Experimentally, CaTiSiO5 (C2/c) has a bulk modulus of 131.4 GPa (titanite structure, A2/a, isothermal, high-pressure phase, fit to data above 3.6 GPa, K' fixed at 4, high-pressure X-ray diffraction). With HSEsol, we obtain for monoclinic calcium titanium silicate (CaTiSiO₅) [C2/c] a bulk modulus B of 141 GPa. When RbCl (Fm-3m) is measured, the bulk modulus is 15.6 GPa (ultrasonic). With MS2, we obtain for rock salt rubidium chloride a bulk modulus B of 17 GPa. Experiment gives CaCO3 (R-3c) a bulk modulus of 74.8 GPa (calcite, isotropic polycrystalline average). Calculations on calcite CaCO3 [R-3c] with optB88-vdW yield a bulk modulus B of 82 GPa. When SrCO3 (Pnma) is measured, the bulk modulus is 64 GPa (Brillouin scattering). With DFT-PBEsol, we obtain for strontianite (SrCO3) [Pnma] a bulk modulus B of 63 GPa. In the lab, KCN (NaCl type, Fm-3m) shows a bulk modulus of 14.3 GPa. Calculations on antiferroelectric potassium cyanide with RPBE, Reuss's bound, as under hydrostatic pressure yield a bulk modulus B of 12 GPa. When InN (P63mc) is measured, the bulk modulus is 125.5 GPa (wurtzite, X-ray diffraction). Calculations on indium nitride (InN) with rev-vdW-DF2 yield a bulk modulus B of 127 GPa. In experiments on Ce7Ni3 (P63mc), the bulk modulus is 24.6 GPa (298 K). With PBE+D3, we obtain for hexagonal Ce₇Ni₃ [P6₃mc] (remark: it relaxed far from the starting structure) a bulk modulus B of 57 GPa. In the lab, NaNiO2 (C2/m) shows a bulk modulus of 119.6 GPa (monoclinic Jahn-Teller distorted layered, 290 K, high-pressure neutron powder diffraction). Calculations on O'3-sodium nickel oxide [C2/m] with r2SCAN+U yield a bulk modulus B of 126 GPa. In experiments on CsH (Fm-3m), the bulk modulus is 8 GPa (powder, high-pressure X-ray diffraction). Calculations on rock-salt CsH [Fm-3m] with HSE06+D3 yield a bulk modulus B of 11 GPa. In experiments on Ca2N (R-3m), the bulk modulus is 45 GPa (synchrotron powder XRD in a diamond-anvil cell at room temperature). Calculations on rhombohedral dicalcium nitride (Ca₂N) [R3̄m] with PBE, Reuss's bound, as under hydrostatic pressure yield a bulk modulus B of 32 GPa. Calculations on cubic beryllium carbide (Be₂C) [Fm3̄m] with hybrid DFT (HSE06) yield a bulk modulus B of 213 GPa. When IrAs3 (Im-3) is measured, the bulk modulus is 150 GPa (skutterudite). With optB86b-vdW, we obtain for skutterudite iridium triarsenide a bulk modulus B of 135 GPa. With DFT (r2SCAN), we obtain for Tb₃Fe₅O₁₂ garnet a bulk modulus B of 168 GPa. Calculations on trippkeite copper(II) metaarsenite with vdW-DF3-opt2, Reuss's bound, as under hydrostatic pressure yield a bulk modulus B of 30 GPa. In experiments on CaZrO3 (Pnma), the bulk modulus is 154 GPa (GdFeO3-type perovskite, isothermal, from high-pressure compression). Calculations on orthorhombic calcium zirconate with PET-OMAD, Reuss's bound at 300 K, on a structure that the potential relaxed and DFT didn't yield a bulk modulus B of 147 GPa. In experiments on La2O3 (P-3m1), the bulk modulus is 113 GPa (A-type hexagonal). With vdW-DF-cx, Reuss's bound, as under hydrostatic pressure, we obtain for hexagonal lanthanum oxide [P3̄m1] a bulk modulus B of 116 GPa.